Simulation summary

crystal; symmetry; system; functional; remark; ω_max(Γ) [cm-1]; measured
cubic TiBaO3; Pm-3m; -; rigid-ion Morse (force field); without LO-TO splitting; 644; TiBaO3 (tetragonal perovskite, P4mm): highest zone-centre phonon = 520 cm⁻¹ (powder, 300 K, Raman spectroscopy)
TiO2; Pnma; (001)-plane biaxial strain: -4.5%; PBEsol; without LO-TO splitting; 1014; unstrained TiO2 (rutile, P42/mnm): highest zone-centre phonon = 826 cm⁻¹ (Raman-active B2g mode)
GaIn3SbAs3; Pm; -; LDA; without LO-TO splitting; 243; -
NiCo2Rh; P3m1; -; PET-OMat-S (machine-learned potential); without LO-TO splitting; 286; -
Ti2ScHfSi4; Pm; -; PET-OMAD-S (machine-learned potential); without LO-TO splitting; 430; -
Mo2NbW; Fm-3m; -; PBE; without LO-TO splitting; 242; -
Cd2Zn2S3Se; P3m1; on the lattice of Mg2Zn2S3Se; PBE; without LO-TO splitting; 340; -
K2PdC2; P-3m1; -2.25% biaxial strain in the (10-10) plane, other dimensions held; PBEsol; without LO-TO splitting; 1902; unstrained K2PdC2 (P-3m1): highest zone-centre phonon = 1850 cm⁻¹ (powder, Raman)
GaInP2; P3m1; -; PET-MAD-S 1.6 (machine-learned potential); without LO-TO splitting; 352; GaInP2 (alloy, F-43m): highest zone-centre phonon = 372 cm⁻¹ (infrared transmission)
cubic perovskite SnPbO3; Pm-3m; -; MACE-MPA-0 (machine-learned potential); without LO-TO splitting; 624; -
rock-salt TiN; Fm-3m; +3% shear, axes [001] and [110]; GFN1-xTB (tight binding); without LO-TO splitting; 287; -
SnFCl; P4/nmm; -; r2SCAN; without LO-TO splitting; 290; -
K3Sb; P63/mmc; -; r2SCAN; without LO-TO splitting; 135; -
GeSnO3; Amm2; -; PBE; without LO-TO splitting; 667; -
Cd2SeTe; R3m; -1.5% biaxial strain in the (0001) plane; vdW-DF2; without LO-TO splitting; 160; -
WSeTe; -; sheet; optB88-vdW; without LO-TO splitting; 269; -
Ga4C; P-43m; -; rev-vdW-DF2; without LO-TO splitting; 436; -
TiSi2O6; C2; -; PBEsol; without LO-TO splitting; 1093; -
Pd3PtSi4; Pm; -; PET-OMat-S (machine-learned potential); without LO-TO splitting; 378; -
PbK2PBr; Cmmm; -; LDA; without LO-TO splitting; 266; -
TiNiLi2S4; P2/m; -; PET-OMat-S (machine-learned potential); without LO-TO splitting; 419; -
alpha-PbF2; Pnma; (010)-plane biaxial strain: +0.5%; PBEsol; without LO-TO splitting; 348; unstrained PbF2 (Fm-3m): highest zone-centre phonon = 257 cm⁻¹ (300 K, Raman scattering)
2H-SiGe; -; uniaxial [1-100] strain of -0.75%; PW91; without LO-TO splitting; 402; Si0.5Ge0.5 (diamond-type random alloy, Fd-3m): highest zone-centre phonon = 490 cm⁻¹ (film, 300 K, Raman scattering)
Mg2Na2CSe; Pmm2; -; PET-OMAD-S (machine-learned potential); without LO-TO splitting; 616; -
SrAl2PbO6; P4/mmm; -; MACE-MPA-0 (machine-learned potential); without LO-TO splitting; 576; -
Ru2HfN3; P-3m1; -; PET-OMat-S (machine-learned potential); without LO-TO splitting; 600; -
Zr3SiO8; Cmmm; -; PBEsol; without LO-TO splitting; 803; -
InGaAl2S6; P-3m1; -; MACE-MPA-0 (machine-learned potential); without LO-TO splitting; 453; -
NbW; Cmmm; -; PET-MAD-S 1.6 (machine-learned potential); without LO-TO splitting; 197; -
In4P2AsSb; P-4m2; (001)-plane biaxial strain: +0.75%; PBE+D3(BJ); without LO-TO splitting; 301; -
CoPtCu2; P2/m; -; MACE-MPA-0 (machine-learned potential); without LO-TO splitting; 237; -
LiGaMo2O8; P-1; -3.6% biaxial strain in the (010) plane, other dimensions held; r2SCAN; without LO-TO splitting; 1011; -